First-principles data

We ran MACE-MPA-0 (machine-learned potential) on ordered PbSe0.5S0.5 (P4/mmm, no. 123) and found that its V/N is 29 A^3/atom.
When AsNbPTa (Imm2, no. 44) is calculated with PBE, the V/N is 17 A^3/atom.
When FeCo2Pt (Pmmm) is calculated with PBEsol, the V/N is 12 A^3/atom.
When tantalum niobium oxide (TaNb5O15) (P1, no. 1) is calculated with PBEsol, the V/N is 13 A^3/atom.
When ordered GaSe0.5S0.5 (Pmn2_1, no. 31) is calculated with PET-OMat-S (machine-learned potential), the V/N is 25 A^3/atom.
When In2GaPSb2 (I-4m2) is calculated with PET-MAD-S 1.6 (machine-learned potential), the V/N is 30 A^3/atom.
When NbWS2Se2 (Cm) is calculated with PBE+D3(BJ), the V/N is 19 A^3/atom.
We ran MACE-MPA-0 (machine-learned potential) on CO2 (P6222) and found that its V/N is 9 A^3/atom. In the lab, CO2 (Pa-3) shows a volume of 14.82 Å³/atom (150 K, diffraction).
We ran SevenNet-l3i5 (machine-learned potential) on strontium copper germanide (SrCu2Ge2) (I4/mmm, no. 139) and found that its V/N is 19 A^3/atom.
When ordered CrP0.5As0.5 (Pmn2_1, no. 31) is calculated with PBEsol, the V/N is 13 A^3/atom.
We ran MACE-MPA-0 (machine-learned potential) on barium calcium zinc nitride (BaCaZnN2) (Cmcm, no. 63) and found that its V/N is 20 A^3/atom.
We ran PBE on CoRhAl2 (P4/mmm) and found that its V/N is 13 A^3/atom.
We ran r2SCAN on AlAsGa2Sb2 (F222, no. 22) and found that its V/N is 22 A^3/atom.
We ran PBEsol on BiGe2SbSe3Te2 (Cm, no. 8) and found that its V/N is 28 A^3/atom.
When rutile ZnF2 (P42/mnm) is calculated with r2SCAN+D4, the V/N is 11 A^3/atom. Experimentally, it has a volume of 11.56 Å³/atom (293 K, diffraction).
We ran LDA on Ag2As2S3Se3 (Cm, no. 8) and found that its V/N is 21 A^3/atom.
We ran PET-OMat-S (machine-learned potential) on cubic silicon diphosphide and found that its V/N is 16 A^3/atom. In experiments on it, the volume is 15.28 Å³/atom (diffraction).
We ran MACE-MPA-0 (machine-learned potential) on cubic potassium borohydride (F-43m, no. 216) and found that its V/N is 13 A^3/atom. In experiments on KBH4 (P42/nmc), the volume is 12.01 Å³/atom (diffraction).
When vanadium titanium tantalum carbide (VTiTaC3) (I4mm, no. 107) is calculated with PET-OMAD-S (machine-learned potential), the V/N is 10 A^3/atom.
We ran PBEsol on CoNi2Fe intermetallic (P4/mmm, no. 123) and found that its V/N is 11 A^3/atom.
We ran rigid-ion Morse (force field) on orthorhombic CaTiO3 (Pnma) and found that its V/N is 11 A^3/atom. Measurements on CaTiO3 (Pnma) find a volume of 11.17 Å³/atom (298 K, diffraction).
We ran PBEsol on hafnium tantalum selenide (HfTa3Se8) (Pmmm, no. 47) and found that its V/N is 23 A^3/atom.
When Zn2SeS (Cm) is calculated with SevenNet-0 (machine-learned potential), the V/N is 22 A^3/atom.
When sodium lithium rhodium oxide (Na2LiRh3O6) (C2/m, no. 12) is calculated with r2SCAN+D3(BJ)-ATM, the V/N is 10 A^3/atom.